DFT results

Within PET-OMat-S (machine-learned potential), the Mn-Fe-Pb compound MnFePb2 [P4/mmm] (remark: doubtful: it relaxed to a cell whose proportions differ from the given one's by over 8%) is found to have a formation energy from the elements of 0.58 eV/atom. Within SG4, BaHgGe (barium mercury germanide) [P63/mmc] is found to have a formation energy from the elements of -0.57 eV/atom. In the lab, Pt3Zr (P63/mmc) shows a formation enthalpy of -552 kJ/mol (298 K). Within SevenNet-l3i5 (machine-learned potential), L12 Pt3Zr [Pm-3m] is found to have a formation energy from the elements of -1.02 eV/atom. Ni4ZnGaN2 [P-6m2] was studied in GGA-PBEsol, where its formation energy from the elements equals 0.09 eV/atom. Within AM05, BaYAgTe3 [Cmcm] (remark: doubtful: it includes the strain energy of another functional's geometry) is found to have a formation energy from the elements of -1.26 eV/atom. Within r2SCAN meta-GGA, HfTi4C5 [R-3m] is found to have a formation energy from the elements of -1.04 eV/atom. Co4Ni3Cu [P2/m] was studied in MACE-MPA-0 (machine-learned potential), where its formation energy from the elements equals 0.04 eV/atom. NbMo2S4 [C2/m] was studied in GGA-PBEsol, where its formation energy from the elements equals -0.91 eV/atom. As measured, AlFe0.5Ni0.5 (alloy, Pm-3m) has a formation enthalpy of -89 kJ/mol (high-temperature direct synthesis calorimetry). Within r2SCAN+rVV10, the Fe-Ni-Al compound FeNiAl2 [P4/mmm] is found to have a formation energy from the elements of -0.43 eV/atom. Within DFT-LDA, ZrHf2Se6 (zirconium hafnium selenide) [P-31m] (remark: doubtful: it includes the strain energy of another functional's geometry) is found to have a formation energy from the elements of -1.33 eV/atom. CrS4Se2W2 [P3m1] was studied in HSE06 hybrid DFT (remark: doubtful: it includes the strain energy of another functional's geometry), where its formation energy from the elements equals -0.62 eV/atom. the Co-Au-Sn compound CoAu3Sn4 [P-3m1] was studied in r2SCAN meta-GGA, where its formation energy from the elements equals -0.08 eV/atom.